{"formula": "trigonal Ti₃MoAl₂", "sg": "P3̄m1", "case": "+1.5% strain along [0001], no Poisson relaxation", "xc": "MS-B86bl", "remark": "doubtful: the average over energy may be far from the value at the Fermi level itself, and can even change the other way", "electronic density of states near the Fermi level (within about 0.2 eV) [states/eV per atom]": 0.418}
{"formula": "rhombohedral CdMn₃Se₂Te₂", "sg": "R3m", "case": "at 2 GPa", "xc": "GGA-PBEsol", "remark": "not the ground state", "volume change [%]": -4.638}
{"formula": "cubic lead manganese tungstate (Pb₂MnWO₆)", "sg": "Fm3̄m", "xc": "PBEsol+DMFT", "largest screened d-shell local moment in the paramagnetic phase [μB]": 4.772, "max. instantaneous d moment [μB]": 4.795}
{"formula": "monoclinic Mg₃WN₄", "sg": "C2/m", "case": "+1% equibiaxial strain in (001), other strain components zero", "xc": "HSE", "mean nearest-neighbor separation [angstrom]": 1.960, "shortest W–neighbor distance in the first coordination shell [angstrom]": 1.863, "first-shell W bond distance (max.) [angstrom]": 1.890}
{"formula": "cubic dilithium peroxide (LiO)", "sg": "F4̄3m", "xc": "LDA", "heat of formation [eV per atom]": -0.85, "experiment": "Li2O2 (P63/mmc): formation enthalpy -151.2 kcal/mol (298 K)"}
{"formula": "calcite-type manganous carbonate", "case": "uniaxial [0001] strain of -1%", "xc": "GGA-PBEsol", "CBM effective mass [m₀]": 1.39}
{"formula": "PbS", "sg": "R3m", "xc": "r²SCAN+rVV10", "V/N [Å³/atom]": 31.0, "experiment": "PbS (Fm-3m): volume 26.15 Å³/atom (diffraction)"}
{"formula": "CH6N4O4", "sg": "P21/c", "case": "at 8 GPa", "xc": "r²SCAN+D4", "V/N [Å³/atom]": 7.0, "experiment": "CH6N4O4 (P21/c) at ambient pressure: volume 9.09 Å³/atom (296 K, diffraction)"}
{"formula": "rhombohedral CaY₃Al₈", "sg": "R3m", "case": "biaxial ε∥ = -3%, (0001) plane", "xc": "GGA-PBEsol", "electronic density of states near the Fermi level (within about 0.4 eV) [states/eV per atom]": 0.535, "ΔE vs. the undeformed cell [meV/atom]": 19.79, "average in-plane stress (tensile positive) [GPa]": -5.574}
{"formula": "LuGaO3", "sg": "Pm-3m", "xc": "rSCAN", "calculated band-gap energy [eV]": 3.55}
{"formula": "rhombohedral InGa₄N₂As₃", "sg": "R3m", "xc": "PET-OMat-S (machine-learned potential)", "V/N [Å³/atom]": 19.7}
{"formula": "tetragonal Mg₂SnS₄", "sg": "I4̄2m", "xc": "BLYP+D3(BJ)", "remark": "without LO-TO splitting", "maximum zone-center phonon frequency (no LO-TO splitting) [1/cm]": 381, "experiment": "Mg2SnS4 (Pnma): highest zone-centre phonon 400 cm⁻¹ (Raman)"}
{"formula": "triclinic C₈H₈O₂Se₂", "sg": "P1̄", "xc": "r²SCAN", "calculated direct gap Eg,dir [eV]": 1.307}
{"formula": "NiCo5Ge3", "sg": "P63/mcm", "xc": "PBEsol+SOC", "net magnetization [μB/atom]": 0.20}
{"formula": "CoNi4Pd3", "sg": "Cmmm", "xc": "r²SCAN+rVV10", "net magnetization [μB/atom]": 0.79}
{"formula": "tetragonal AISe", "case": "uniaxial [001] strain of +0.8%", "xc": "rSCAN", "ΔE vs. the undeformed cell [meV/atom]": 0.154, "stress along the uniaxial loading direction (positive for tension) [GPa]": 0.197}
{"formula": "CaAg2Si2", "sg": "I4/mmm", "case": "+2.4% biaxial strain in the (100) plane", "xc": "SevenNet-0 (machine-learned potential)", "ΔE vs. the undeformed cell [meV/atom]": 7.209, "average in-plane stress (tensile positive) [GPa]": 2.397}
{"formula": "tetragonal manganese(II) hydride (MnH₂)", "sg": "I4/mmm", "xc": "r²SCAN", "remark": "not the ground state", "electronic density of states near the Fermi level (within about 0.4 eV) [states/eV per atom]": 0.256, "maximum local spin moment [μB]": 3.376, "mL (most magnetic element) [μB]": 0.005}
{"formula": "anti-ThCr2Si2-type Gd₂BiO₂", "case": "biaxial ε∥ = -2%, (001) plane", "xc": "CHGNet 0.3.0 (machine-learned potential)", "ΔE vs. the undeformed cell [meV/atom]": 9.187, "average in-plane stress (tensile positive) [GPa]": -3.513}
{"formula": "CaMgNiGa2", "sg": "P4/mmm", "xc": "GGA-PBEsol", "V/N [Å³/atom]": 19.7}
{"formula": "Pt3Si", "sg": "C2/m", "case": "-1% biaxial strain in the (100) plane", "xc": "r²SCAN+D3(BJ)-ATM", "electronic density of states near the Fermi level (within about 0.2 eV) [states/eV per atom]": 0.189, "ΔE vs. the undeformed cell [meV/atom]": 2.952, "average in-plane stress (tensile positive) [GPa]": -3.199}
{"formula": "YIn2Ga2N5", "sg": "Immm", "xc": "HSE", "calculated band-gap energy [eV]": 1.63}
{"formula": "rhombohedral LuBiO₂", "sg": "R3̄m", "case": "uniaxial [0001] strain of +1.5%", "xc": "HSE", "electronic density of states near the Fermi level (within about 0.2 eV) [states/eV per atom]": 0.099}
{"formula": "CoPtRh3Al3", "sg": "P4mm", "xc": "r²SCAN", "GH [GPa]": 109.3, "isotropic Young's modulus in the Voigt–Reuss–Hill (VRH) scheme [GPa]": 280.8, "elastic modulus C11 [GPa]": 354.8, "elastic modulus C12 [GPa]": 129.3, "elastic modulus C13 [GPa]": 165.7, "elastic modulus C33 [GPa]": 326.7}